Calculated properties

- SiC (space group P4_2/mnm), uniaxial strain ε = -3% along [100]: DFT (r2SCAN) lowest Γ-point phonon frequency excluding acoustic modes (imaginary reported as negative) 151.4 1/cm, Tr(κL)/3 at 300 K 441.0 W/(m K), in-plane (⊥ c) lattice thermal conductivity at 300 K 378.0 W/(m K), c-axis phonon thermal conductivity κph at T = 300 K 567.0 W/(m K), isotropic average of the lattice thermal conductivity tensor at 300 K in the absence of isotopic disorder 483.8 W/(m K) [experimental value: unstrained SiC (4H, P63mc): thermal conductivity = 4.9 W/(cm K) (300 K), thermal conductivity = 345 W/(m K) (single crystal, along c, 300 K, semi-insulating); unstrained SiC (6H, P63mc): thermal conductivity = 490 W/(m K) (single crystal, in the basal plane, 300 K, high purity)]
- Ba3Hg2Cd2As4 (space group P-3m1): MACE-MPA-0 (machine-learned potential) GH 16.32 GPa, E_Hill 42.86 GPa, single-crystal elastic constant C11 65.17 GPa, single-crystal elastic constant C12 27.64 GPa, single-crystal elastic constant C13 28.40 GPa, single-crystal elastic constant C33 48.43 GPa
- LiRuGa2 (space group Fm-3m): MS2 mean density of states in a window of roughly ±0.2 eV centred on EF 0.422 states/eV per atom, Fermi velocity averaged over the Fermi surface 7.057 10⁵ m/s
- Sn2PtS6 (space group P-3m1): rVV10 V/N 22.0 Å³ per atom
- Ag2Al2TeSe3 (space group C2): PET-MAD-S 1.6+D3(BJ) (machine-learned potential) V/N 25.6 Å³ per atom
- alpha-Ta: MS-B86bl V/N 17.8 Å³ per atom [experimental value: volume = 18.06 Å³/atom (diffraction)]
- GeSi6C (space group P3m1): DFT (r2SCAN) mean density of states in a window of roughly ±0.2 eV centred on EF 0.090 states/eV per atom
- Ga2NSb (space group Pmc2_1), uniaxial strain ε = +2.4% along [100]: DFT (r2SCAN) (remark: without LO-TO splitting) maximum zone-center phonon frequency (no LO-TO splitting) 568 1/cm
- ZrTa2NbSi2 (space group Cm): hybrid DFT (HSE06) computed bandgap 0.00 eV
- HfFe4Pd (space group F-43m), [110], [001] shear strain component = +4.5%: DFT (r2SCAN) (remark: without LO-TO splitting) maximum zone-center phonon frequency (no LO-TO splitting) 374 1/cm
- A15 Ti3Ir: HSE12s lowest Γ-point phonon frequency excluding acoustic modes (imaginary reported as negative) 95.77 1/cm
- InFeBr6 (space group P-1): DFT (PBEsol) B0 27 GPa